Be2Zn3S4Te (R3m); HISS; calculated smallest direct gap: 2.762 eV
cubic BAs (F-43m), -1% biaxial strain in the (110) plane; DD-r2SCANH; calculated smallest direct gap: 3.888 eV [lab value: unstrained BAs (zinc blende, F-43m): smallest direct gap = 4.12 eV (300 K, spectroscopic ellipsometry)]
AcKSe2 (R-3m), -3% biaxial strain in the (0001) plane; HSE06 hybrid DFT; calculated smallest direct gap: 3.378 eV
MgBr₂ (R-3m); r2SCAN+D3(BJ); calculated smallest direct gap: 5.234 eV [lab value: MgBr2 (P-3m1): band gap = 8.2 eV]